DFT results

[r2SCAN+D3(BJ)] Cd2I3Cl in R-3m: unit-cell parameter a = 8.301 Å, c-axis length = 20.52 Å, calculated density = 5.217 g/cc, average nearest-neighbor distance ⟨d_NN⟩ = 2.871 Å, average interlayer spacing = 6.839 Å
[LAK] ordered Sn₀.₅Ge₀.₅Te in No. 160, Ge-site Sb (Sb_Ge) (site 1 of 2), sublattice concentration 1/8 (remark: doubtful: it includes the strain energy of another functional's geometry): ΔE_sub = 0.63 eV
[PBEsol] AgCuAl2 in P-6m2: unit-cell parameter a = 2.850 Å, c-axis length = 8.389 Å, calculated density = 6.344 g/cc, average nearest-neighbor distance ⟨d_NN⟩ = 2.610 Å, shortest interatomic distance d_min = 2.552 Å
[rSCAN] PdAu in No. 166, (112̄0) facet, d_slab = 8.4 Å (remark: doubtful: it includes the strain energy of another functional's geometry): surface energy γ = 1.44 J m⁻²
[PBE] FeCo in No. 187, (112̄0) facet, d_slab = 6.1 Å (remark: doubtful): work function φ = 4.28 eV
[PBE] K₂AgBi in No. 63: unit-cell parameter a = 10.80 Å, length of lattice vector b = 8.478 Å, c-axis length = 6.481 Å
[PBEsol] Pd2TeSeS2 in Pc: volume = 21.1 Å3/atom
[vdW-DF-cx] LiGa₃ in No. 221, (111) facet, d_slab = 7.0 Å (remark: doubtful: it includes the strain energy of another functional's geometry): surface energy γ = 0.68 J m⁻²
[r2SCAN] barium antimonate in No. 162: volume = 15.8 Å3/atom; vs experiment: volume = 15.59 Å³/atom (294 K, diffraction)
[PET-OMAD-S (machine-learned potential)] β′-AuZn: volume = 15.3 Å3/atom; vs experiment: volume = 16.23 Å³/atom (diffraction)
[PBE] Ga₅AlSb₄As₂ in No. 5: calculated energy band gap = 0.00 eV
[PBEsol] Y₆InAlN₈ in No. 12, N-site C (C_N) (site 3 of 4), 6.25% C doping: unit-cell parameter a = 21.67 Å, length of lattice vector b = 3.416 Å, c-axis length = 5.863 Å, mean distance between the dopant and its 6 nearest neighbours = 2.378 Å, per-atom volume change ΔV/V_0 = 1.350 %